| Formula | Symmetry | Case | measured | Functional | Remark | Result |
|---|---|---|---|---|---|---|
| rocksalt SrO | Fm3̄m | substitutional Bi on the Sr site (Bi_Sr), 1 out of 16 | undoped SrO (Fm-3m): band gap 5.7 eV | HSE06 | - | calculated max. energy gap near EF 3.969 eV; calculated E_gap (HOMO-LUMO) 0.000 eV |
| SnInI₃ | R3̄ | - | - | HSE06 | - | calculated max. energy gap near EF 1.990 eV; calculated E_gap (HOMO-LUMO) 1.990 eV |
| ZnHg₂Mg₂S₅ | Cm | - | - | PBEsol | - | calculated max. energy gap near EF 1.098 eV; calculated E_gap (HOMO-LUMO) 1.098 eV |
| Ga₂In₃Sc₃N₈ | C2/m | neutral In antisite on the Sc site (In_Sc) (site 2 of 2), calculated in a cell of 48 atoms | - | GW (G0W0 from PBEsol) | - | calculated max. energy gap near EF 1.933 eV; calculated E_gap (HOMO-LUMO) 1.933 eV |
| CoFCl | - | 2D form | - | r2SCAN | doubtful: it relaxed to a cell whose proportions differ from the given one's by over 8% | calculated max. energy gap near EF 1.594 eV; calculated E_gap (HOMO-LUMO) 1.594 eV |
| Mg₂BaSb₂ | C2/c | neutral Sb interstitial (Sbᵢ), calculated in a cell of 40 atoms | - | HSE06 | - | calculated max. energy gap near EF 1.011 eV; calculated E_gap (HOMO-LUMO) 0.000 eV |
| ordered Mg₀.₇₅Cd₀.₂₅Se | P4̄3m | - | - | revPBE0 | - | calculated max. energy gap near EF 3.774 eV; calculated E_gap (HOMO-LUMO) 3.774 eV |
| NiPt₃Ti₄Ge₄ | P4̄m2 | substitutional B on the Ge site (B_Ge) (4-fold site), 25% B-doped | - | r2SCAN+rVV10 | - | calculated max. energy gap near EF 0.661 eV; calculated E_gap (HOMO-LUMO) 0.000 eV |
| ordered In₀.₂₅Al₀.₇₅As | P3m1 | substitutional Sn on the In site (Sn_In), 1 out of 4 | - | HSE06 | - | calculated max. energy gap near EF 1.107 eV; calculated E_gap (HOMO-LUMO) 0.000 eV |
| wolframite-type TaGaO₄ | - | substitutional Ni on the Ta site (Ni_Ta), 1 out of 4 | undoped TaGaO4 (P2/c): band gap 4.61 eV (powder, diffuse reflectance) | HISS | - | calculated max. energy gap near EF 2.407 eV; calculated E_gap (HOMO-LUMO) 0.348 eV; total spin moment per cell 1 μ_B; largest atomic spin magnetic moment 0.432 μ_B |
| Al₃In₃P₄As₂ | P3m1 | neutral P vacancy (V_P) (site 2 of 4), calculated in a cell of 36 atoms | - | HSE06 | doubtful: a hybrid seldom loses a moment, so this one has probably kept a false state from its start | calculated max. energy gap near EF 0.651 eV; calculated E_gap (HOMO-LUMO) 0.000 eV; total spin moment per cell 0.000 μ_B; largest atomic spin magnetic moment 0.000 μ_B |
| AgScBaS₂Se | Cmcm | - | - | PBEsol | - | calculated max. energy gap near EF 0.950 eV; calculated E_gap (HOMO-LUMO) 0.950 eV |
| Al₃Ga₂AsSb₄ | P1 | substitutional Mg on the Al site (Mg_Al) (site 2 of 3), 1 out of 12 | - | HSE06 | - | calculated max. energy gap near EF 1.016 eV; calculated E_gap (HOMO-LUMO) 0.000 eV |
| chalcopyrite CdGeP2 | I-42d | Rh substituting for Cd, 1 in 8 | undoped CdGeP2 (chalcopyrite, I-42d): band gap 1.8 eV (298 K) | r2SCAN+rVV10 | - | calculated max. energy gap near EF 0.417 eV; calculated E_gap (HOMO-LUMO) 0.000 eV |
| SnAg₂Sc₂S₆ | C2/m | neutral Ag antisite on the Sc site (Ag_Sc), calculated in a cell of 33 atoms | - | HSE06 | - | calculated max. energy gap near EF 0.967 eV; calculated E_gap (HOMO-LUMO) 0.000 eV |
| BiSeI | P2₁/m | - | BiSeI (SbSI type, Pnma): band gap 1.32 eV | mBJ | - | calculated max. energy gap near EF 1.816 eV; calculated E_gap (HOMO-LUMO) 1.816 eV |